Computed values

We ran PBE+D3(BJ) on an isolated sheet of 1T-SnSe2 (1 monolayer) and found that its cleaving energy is 0.4 J/m2. We ran GGA-PBE on a (100)-oriented CuBiOTe surface [No. 129] (8.1 Å thick layer) and found that its avg. NN distance rNN is 2.354 Å, its film thickness (nucleus to nucleus) is 6.319 Å and its shortest interatomic contact is 2.134 Å. We ran GGA-PBEsol on an isolated sheet of BiSb3Se2Te4 and found that its EA is 4.4 eV. When VW2N3 [No. 155] is calculated with r²SCAN, the D(E) averaged from about 0.4 eV below to about 0.4 eV above EF is 0.496 states/eV per atom. We ran MACE-MPA-0 (machine-learned potential) on a (110)-oriented β-CoAl surface (14.1 Å thick layer) and found that its surface energy per unit area is 2.1 J/m2. We ran HSE06@PBE on Li2CO3 [C2/m] and found that its calculated band gap Eg is 6.6 eV. When Li2CO3 (C2/c) is measured, the optical gap is 7.5 eV (roughly, between 7.1 and 7.6 eV by the onset's assumed shape, at 295 K, by reflection electron energy loss spectroscopy). We ran PET-OMat-S (machine-learned potential) on neutral V_Na (6-fold site) in Na3AlP2 [No. 15] (24-atom simulation cell, with respect to the elemental phases) and found that its formation energy is 1.4 eV. We ran PBE+D3(BJ) on a sheet of Mo2SSe3 [P21/m] (1 layer) and found that its electron effective mass m* is 0.63 m₀.